DFT results

CsTiO6Br (space group No. 149) by r²SCAN+D3(BJ) => lowest optical phonon frequency at Γ (imaginary shown as negative) 59.63 1/cm, ε∞ (isotropic average) 3.696, mean long-wavelength refractive index 1.923
Ag8In (space group No. 139) by PET-OMat-S (machine-learned potential) => formation energy per atom 0.0 eV atom⁻¹
MgYGaO4 (space group Imma) by DFT (LDA) => calculated min. direct gap 2.546 eV
ordered BaS0.5Se0.5 (space group No. 160) by DFT-HSE06 => calculated E_gap 3.0 eV
ZnGa2 (space group No. 225) by DFT-r2SCAN => calculated E_gap 0.0 eV
low quartz (silica), -1% biaxial strain in the (0001) plane by DFT-r2SCAN => volume 12 Å³/atom; vs observed: unstrained SiO2 (P3221): volume 12.55 Å³/atom (diffraction)
Pd5Sn (space group C2/m), +3% biaxial strain in the (010) plane, other dimensions held by DFT-PBEsol => calculated E_gap 0.0 eV
gupeiite (triiron silicide), -0.8% uniaxial strain along [001] by DFT (LDA) => volume 10 Å³/atom; vs observed: unstrained Fe3Si (Fm-3m): volume 11.24 Å³/atom (diffraction)